First-principles data

Task: estimate the r2SCAN result for Heusler AlTiCo₂.
Answer: modulus of rigidity (G) 122 GPa and Young's modulus (Y) 297 GPa

Task: estimate the r²SCAN+U result for CoSrGe₂O₆ [R3, #146].
Answer: cell volume per atom 12.9 Å³/atom

Task: estimate the r²SCAN+rVV10 result for Ni₃Rb₂O₄ [Fddd, #70].
Answer: ΔEf -1.27 eV atom⁻¹

Task: estimate the r²SCAN+rVV10 result for Ac2TcO4 [I4/mmm].
Answer: theoretical min. direct gap 1.33 eV

Task: estimate the r2SCAN result for ThIr5 [P6/mmm].
Answer: magnetization M 0.00 μB per atom

Task: estimate the r²SCAN+rVV10 result for GaAg₂BaS₄ [I4̄2m, #121].
Answer: cell volume per atom 22.5 Å³/atom

Q: What does r²SCAN+rVV10 give for TlReOCl5 [Ama2]?
A: The theoretical min. direct gap is 1.10 eV.

Task: estimate the r2SCAN result for cubic barium sulphate.
Answer: ΔEf -2.30 eV atom⁻¹
As measured, BaSO4 (Pnma) has a formation enthalpy of -1465 kJ/mol, or -2.531 eV/atom (298.15 K).

Q: What does r2SCAN give for Mn₃GeC [I4/mcm, #140]?
A: The maximum on-site magnetic moment is 3.00 Bohr magnetons, the magnetic polarization J is 0.21 T, the modulus of the electron spin polarization P(EF) is 30 % and the magnetic energy difference ΔE = E_other − EFM (lowest-energy other order) is -64 meV per magnetic atom.

Task: estimate the PBE result for NaMnO4 [C2/m].
Answer: cell volume per atom 23.2 Å³/atom

Task: estimate the r2SCAN result for Be₂TiSi₂ [P3̄m1, #164].
Answer: cell volume per atom 13.4 Å³/atom

Task: estimate the r2SCAN result for Sn₃Al₃Yb₂ [Pmmm, #47].
Answer: theoretical density 7.41 g/cm^3, energy above the convex hull of competing phases 49 meV/atom, cohesive energy (E_coh) 3.43 eV atom⁻¹ and DOS at EF 0.53 per eV per atom

Task: estimate the r2SCAN result for Ga₃Mo₃GeSi₂ [C2, #5].
Answer: ΔEf -0.23 eV atom⁻¹

Q: What does PBE give for C15 Ir₂Sc?
A: The ΔEf is -0.74 eV atom⁻¹.
In experiments on it, the formation enthalpy is -199 kJ/mol (by direct synthesis calorimetry).

Q: What does r2SCAN give for Mo₂TiN₂ [P3̄m1, #164] (no spin)?
A: The modulus of rigidity (G) is 140 GPa and the Young's modulus (Y) is 365 GPa.

Task: estimate the HSE06 result for Ag₂K₂SiTe₄ [Ibam, #72].
Answer: theoretical min. direct gap 1.55 eV

Task: estimate the r²SCAN+rVV10 result for Ni₂LaGe₂ [I4/mmm, #139].
Answer: ΔEf -0.72 eV atom⁻¹

Q: What does RPBE give for BeBaSi [P6₃/mmc, #194] (compare: mixture)?
A: The RPBE equilibrium volume is 24.91 Å³/atom and the energy of formation E_f at the RPBE level is -0.149 eV atom⁻¹.

Q: What does PBE give for ReKO₃ [Pm3̄m, #221]?
A: The theoretical Eg is 0.00 eV.

Q: What does PBE give for EuPt2 [Fd-3m]?
A: The magnetization M is 2.30 μB per atom.
As measured, it has a net moment of 2.33 μB/atom (by magnetisation measurements, on a single crystal).

Task: estimate the r2SCAN result for NiTaSi [P6̄2m, #189].
Answer: theoretical density 11.12 g/cm^3, cohesive energy (E_coh) 6.37 eV atom⁻¹ and DOS at EF 0.72 per eV per atom

Task: estimate the r2SCAN result for Bi₂Rh [Pa3̄, #205].
Answer: cell volume per atom 24.7 Å³/atom
In the lab, Bi2Rh (P21/c) shows a volume of 24.14 Å³/atom (diffraction).

Task: estimate the r2SCAN result for Fe₄BaRbP₄ [Cmmm, #65].
Answer: cell volume per atom 19.6 Å³/atom

Q: What does r2SCAN give for Ca₇Li [Im3̄m, #229]?
A: The ΔEf is 0.05 eV atom⁻¹.